formula & symmetry & case & method & remark & theoretical smallest direct gap [eV] & expt. \\
\hline
SnCO₄(100) surface & I4̄, no. 82 & 9.7 Å film & HSE06@PBE & - & 3.896 & - \\
2H-SnS2 & P-3m1 & sheet, 1 layer & PBE+D3(BJ) & - & 1.833 & bulk SnS2 (P-3m1): smallest direct gap 2.88 eV (optical measurement) \\
zinc-blende SnC(110) surface & - & 5.4 Å film, hydrogen-capped & HSE06@PBE & - & 3.315 & - \\
In2AlAs2Sb & Imm2 & (100) surface, 4.4 Å film & r2SCAN & - & 1.649 & - \\
Sn₂GeSi(112̄0) surface & R3m, no. 160 & 4.3 Å film, hydrogen-capped & RPBE & - & 2.020 & - \\
Sc₂Ni₂SnTe & R3m, no. 160 & - & LDA & - & 0.765 & - \\
ZnSiCl6 & R-3 & - & HSE06@PBE & - & 3.423 & - \\
β-PbO & Pbcm, no. 57 & 2D sheet, 3 layers & HSEsol & - & 3.280 & bulk PbO (P4/nmm): smallest direct gap 2.84 eV (300 K, optical absorption) \\
HfSnO₄ & Cmmm, no. 65 & - & HSE06@PBE & - & 3.940 & - \\
rhombohedral Al₄C₃ & - & - & HSEsol & - & 2.897 & - \\
rutile HfO₂(001) surface & P4₂/mnm, no. 136 & 8.0 Å film & PBE0@PBE & - & 5.569 & bulk HfO2 (monoclinic, P21/c): smallest direct gap 5.61 eV (powder, 300 K, diffuse reflectance) \\
ZrCoBi(110) surface & F4̄3m, no. 216 & 11.0 Å film & PBEsol & doubtful: the gap is so narrow that the bands may be crossed or inverted & 0.160 & - \\
SnSiO₄ & I4̄, no. 82 & - & PBE & - & 3.438 & - \\
HfSn₂SSe₅ & Cm, no. 8 & 2D sheet, 2 layers & LDA & doubtful: the gap is so narrow that the bands may be crossed or inverted & 0.602 & - \\
Mg₂Hg₂ZnTe₅(010) surface & Cm, no. 8 & 4.5 Å film & PBE0@PBE & - & 3.380 & - \\
ZnWO₄ & C2/c, no. 15 & 2D sheet, 1 layer & r²SCAN0 & - & 6.152 & - \\
Be₃ZnS₂Se₂(112̄0) surface & R3m, no. 160 & 5.4 Å film & HSE06 & - & 2.862 & - \\
GaAl₂P₃(112̄0) surface & P3m1, no. 156 & 5.8 Å film & PBEsol & - & 0.510 & - \\
PbMgO2 & P4/nmm & (100) surface, 8.0 Å film & PBE+D3 & - & 0.310 & - \\
Cs₆InAs₃ & P2₁/m, no. 11 & - & HSE06@PBE & - & 1.198 & - \\
Mg₂ZnCl₆ & C2/m, no. 12 & 2D sheet, 1 layer & PBE+D3 & - & 4.875 & - \\
3R-MoSe₂ & - & 2D sheet, 2 layers & LDA (VWN) & - & 1.485 & bulk MoSe2 (P63/mmc): smallest direct gap 1.54 eV (spectroscopic ellipsometry) \\
RuPdSi2 & P21 & (001) surface, 4.7 Å film & HSE06 & - & 0.805 & - \\
LiAlS₂ & R3m, no. 160 & - & HSE06@PBE & - & 2.588 & - \\